Calculated properties

Ga5IrTi (P4/mmm) | DFT-r2SCAN | volume 16 Å³/atom
AcCu7W8O32 (C2) | r2SCAN+U | volume 12 Å³/atom
Al8C3N4 (R-3m) | DFT-r2SCAN | volume 11 Å³/atom; vs measured: volume 10.93 Å³/atom (diffraction)
TaAlO4 (C2/m) | DFT-r2SCAN | volume 12 Å³/atom; vs measured: volume 11.73 Å³/atom (diffraction)
AlIn15N16 (I-43m) | r2SCAN+rVV10 | volume 15 Å³/atom
PtBaSi (P2_13) | DFT-r2SCAN | volume 25 Å³/atom
AlMnLaSrO6 (F-43m) | DFT-PBEsol | volume 11 Å³/atom
ReMg2N3 (P-1), ISPIN = 1 | DFT-r2SCAN | volume 10 Å³/atom
MgSiAs2 (Pna2_1) | DFT-r2SCAN | volume 24 Å³/atom
Ni12In10SnBi3 (R3m) | DFT-r2SCAN | volume 19 Å³/atom
Nb4K4B7AsO24 (P1) | DFT-r2SCAN | volume 14 Å³/atom
TiLi3KO4 (P-1) | r2SCAN+rVV10 | volume 12 Å³/atom